{"compound": "K2CsP", "space_group": "Fm-3m", "method": "BEEF-vdW", "enthalpy of formation [eV atom⁻¹]": -0.2}
{"compound": "AgAuAl2O4", "space_group": "P-3m1", "system": "2 + 2 superlattice", "method": "DFT (r2SCAN)", "enthalpy of formation [eV atom⁻¹]": -2.2}
{"compound": "MgInNO", "space_group": "Pmc21", "method": "DFT (r2SCAN)", "enthalpy of formation [eV atom⁻¹]": -1.3}
{"compound": "SnCaO2S", "space_group": "P4mm", "method": "LAK", "enthalpy of formation [eV atom⁻¹]": -2.2}
{"compound": "AgKSO4", "space_group": "I-4", "method": "DFT (r2SCAN)", "enthalpy of formation [eV atom⁻¹]": -1.5}
{"compound": "Ag6As2O6SeS", "space_group": "R3", "method": "DFT-PBEsol", "enthalpy of formation [eV atom⁻¹]": -0.3}
{"compound": "CdZn3Be2Se4Te2", "space_group": "P1", "method": "DFT (LDA)", "remark": "doubtful: it includes the strain energy of another functional's geometry", "enthalpy of formation [eV atom⁻¹]": -0.5}
{"compound": "Zn2Sb2O7", "space_group": "C2/m", "method": "SevenNet-0 (machine-learned potential)", "enthalpy of formation [eV atom⁻¹]": -1.3}
{"compound": "Ti2SnSSe5", "space_group": "P3m1", "method": "GAM", "remark": "doubtful: it includes the strain energy of another functional's geometry", "enthalpy of formation [eV atom⁻¹]": -0.5}
{"compound": "GaCu2Mn", "space_group": "Fm-3m", "method": "OFR2", "enthalpy of formation [eV atom⁻¹]": -0.1}
{"compound": "In4GeSb2S", "space_group": "I-42m", "method": "BLYP", "remark": "doubtful: it includes the strain energy of another functional's geometry", "enthalpy of formation [eV atom⁻¹]": -0.2}
{"compound": "Ge3Si", "space_group": "R3m", "method": "OFR2", "remark": "doubtful: it includes the strain energy of another functional's geometry", "enthalpy of formation [eV atom⁻¹]": 0.0}
{"compound": "LiAgSrSi2", "space_group": "I-4m2", "method": "DFT (LDA)", "enthalpy of formation [eV atom⁻¹]": -0.4}
{"compound": "RuPtW", "space_group": "P4/nmm", "method": "DFT (LDA)", "remark": "doubtful: it includes the strain energy of another functional's geometry", "enthalpy of formation [eV atom⁻¹]": -0.1}
{"compound": "HfO2", "space_group": "Pa-3", "method": "DFT-PBEsol", "enthalpy of formation [eV atom⁻¹]": -3.4, "observed": "HfO2 (monoclinic, P21/c): formation enthalpy = -1140 kJ/mol (298 K)"}
{"compound": "Co4PdLa", "space_group": "Cmmm", "method": "DFT (r2SCAN)", "enthalpy of formation [eV atom⁻¹]": -0.2}
{"compound": "RhAlF6", "space_group": "R-3", "method": "PET-MAD-S 1.6+D3(BJ) (machine-learned potential)", "enthalpy of formation [eV atom⁻¹]": -2.8}
{"compound": "ZnBe2MgSe2S2", "space_group": "P2", "method": "r²SCAN+D3(BJ)-ATM", "enthalpy of formation [eV atom⁻¹]": -1.1}
{"compound": "Pd5PtGeSi2", "space_group": "Amm2", "method": "MACE-MPA-0 (machine-learned potential)", "enthalpy of formation [eV atom⁻¹]": -0.6}
{"compound": "Sn2GeS2Se4", "space_group": "P3m1", "method": "HSE06+D3(BJ)", "enthalpy of formation [eV atom⁻¹]": -0.4}
{"compound": "TiHfO4", "space_group": "P21/m", "method": "hybrid DFT (HSE06)", "remark": "doubtful: it includes the strain energy of another functional's geometry", "enthalpy of formation [eV atom⁻¹]": -3.4, "observed": "TiHfO4 (orthorhombic alpha-PbO2 type, disordered, Pbcn): formation enthalpy = -2034 kJ/mol (powder, 298 K, oxide-melt solution calorimetry with tabulated oxide enthalpies)"}
{"compound": "BiIrTi6", "space_group": "Pm-3", "method": "hybrid DFT (HSE06)", "enthalpy of formation [eV atom⁻¹]": -0.4}
{"compound": "Mo2CSi", "space_group": "Pmm2", "method": "DFT-PBEsol", "enthalpy of formation [eV atom⁻¹]": -0.1}
{"compound": "Ga3AlSr2S4Se4", "space_group": "Pm", "method": "DFT-PBEsol", "enthalpy of formation [eV atom⁻¹]": -1.2}